{"compound": "LiGaO2", "space_group": "Pna21", "system": "structure relaxed at the r²SCAN level", "method": "an optimally tuned hybrid with spin-orbit coupling", "calculated energy band gap [eV]": 6.43, "measured": "band gap 5.6 eV (powder, optical band gap)"}